Computed values

Calculations on orthorhombic BeEuH<sub>4</sub> in Pnma, orthorhombic with r²SCAN yield a cell volume per atom of 9.8 Å^3/atom.
With r²SCAN, we obtain for orthorhombic IrLiB in Fddd, orthorhombic a cell volume per atom of 12.2 Å^3/atom. In the lab, it shows a volume of 12.21 Å³/atom (diffraction).
With r2SCAN+rVV10, we obtain for monoclinic NpPb<sub>3</sub>Na<sub>2</sub>S<sub>6</sub> in C2/m, monoclinic a cell volume per atom of 24.5 Å^3/atom.
With r²SCAN, we obtain for tetragonal SnAg<sub>2</sub>Pd<sub>5</sub> in I4/mmm, tetragonal a cell volume per atom of 16.0 Å^3/atom.